Crystal & Symmetry & System & Functional & Remark & Result & expt. \\
\hline
rhombohedral ordered Sc$_{0.5}$In$_{0.5}$N & R$\bar{3}$m & at a pressure of 2 GPa & DFT (PBEsol) & without LO-TO splitting & top optical phonon 589 cm⁻¹ & - \\
rock-salt LaSe & Fm$\bar{3}$m & - & PW91 & without LO-TO splitting & top optical phonon 176 cm⁻¹ & - \\
monoclinic GeZr$_{2}$O$_{6}$ & C2 & - & DFT (PBE) & - & energy of formation -2.7 eV per atom & - \\
SrMnSi2 & I4/mmm & - & DFT (PBE) & - & density of states within about 0.2 eV of the Fermi level 0.624 states/eV per atom; spin polarisation near the Fermi level -27.13 %; largest spin moment on one atom 2.192 μB & - \\
Bi$_{2}$AlSbTe$_{6}$ & - & isolated sheet & HSE03 & doubtful & electron affinity 4.1 eV & - \\
monoclinic Ba1 Ca1 Hf2 O6 & Pm, no. 6 & - & DFT (PBEsol) & - & mean electron mass 0.56 electron masses & - \\
tetragonal Ti$_{2}$ZrPb$_{3}$O$_{9}$ & P4mm & -1.5% (001) biaxial strain & DFT (PBEsol) & - & volume 13 Å³ per atom & - \\
monoclinic Mo$_{3}$Ti$_{3}$Hf$_{2}$N$_{8}$ & Pm & - & DFT (PBE) & - & lattice constant a 6.087 Å; lattice constant b 3.048 Å; lattice constant c 9.048 Å; density 8.905 g/cm³; mean distance to the nearest neighbour 2.113 Å; β of the conventional cell 90.22 ° & - \\
trigonal Pb$_{3}$SiGe$_{4}$ & P3m1 & uniaxial strain ∥ [1$\bar{1}$00]: +0.75% & DFT (PBEsol) & - & mean transverse strain -0.194 % & - \\
antifluorite Rb2O & Fm-3m & - & DFT (PBEsol) & - & bulk modulus 27 GPa & - \\
2H-PbI$_{2}$ & - & -3.6% biaxial strain in (0001), no Poisson relaxation & PBE+D3(BJ) & without LO-TO splitting & top optical phonon 121 cm⁻¹ & PbI2 (P-3m1): highest zone-centre phonon = 93.97 cm⁻¹ (film, Raman spectroscopy) \\
monoclinic ordered In$_{0.75}$Ga$_{0.25}$S & Pm & cell parameters taken from In$_{3}$GaSe$_{4}$ & PBE+D3(BJ) & - & computed band gap 0.4 eV & - \\
beta-SiC & - & [001]–[110] shear strain: +3.6% & PET-OMat-S+D3(BJ) (machine-learned potential) & - & energy relative to the unstrained cell 9.816 meV/atom; shear stress 8.613 GPa & - \\
In5Ga3N8 & Cmm2 & - & DFT (PBEsol) & doubtful: the gap is so narrow that the bands may be inverted & mean electron mass 0.03 electron masses & - \\
fluorite-type CoSi2 & Fm-3m & +1.6% biaxial strain in the (110) plane, other dimensions held & DFT-LDA & without LO-TO splitting & top optical phonon 331 cm⁻¹ & - \\
rhombohedral MoNbN$_{2}$ & R$\bar{3}$m & - & PET-MAD-S 1.6 (machine-learned potential) & doubtful: it relaxed to a cell whose proportions differ from the given one's by over 8%; without LO-TO splitting & top optical phonon 496 cm⁻¹ & - \\
monoclinic InScO$_{2}$Se & P2/m & - & DFT (PBEsol) & - & shortest distance from Sc to its first shell of neighbours 1.991 Å; longest distance from Sc to its first shell of neighbours 1.991 Å & - \\
tetragonal TiPbO$_{3}$ & - & uniaxial strain ∥ [001]: -1.5% & DFT (PBE) & - & mean transverse strain 0.284 % & - \\
orthorhombic Sn$_{2}$Ga$_{2}$Sr & Imm2 & - & DFT (PBE) & - & computed band gap 0.0 eV & - \\
trigonal ordered Hf$_{0.5}$Zr$_{0.5}$S$_{2}$ & P$\bar{3}$m1 & uniaxial strain ∥ [1$\bar{1}$00]: -2.4% & GLLB-SC & - & computed band gap 1.5 eV & - \\
Al4As2NSb & Pm & - & DFT (PBEsol) & doubtful: it includes the strain energy of another functional's geometry & energy of formation -0.4 eV per atom & - \\
hexagonal CdS & P6$_{3}$/mmc & - & DFT-LDA & - & computed smallest direct gap 0.481 eV & CdS (P63mc): band gap = 2.41 eV \\
orthorhombic Sn$_{2}$GeSiO$_{8}$ & Cmm2 & +2% (001) biaxial strain & AM05 & - & volume 11 Å³ per atom & - \\
zinc-blende Si$_{0.5}$Ge$_{0.5}$ & - & - & DFT (PBEsol) & - & energy of formation 0.0 eV per atom & - \\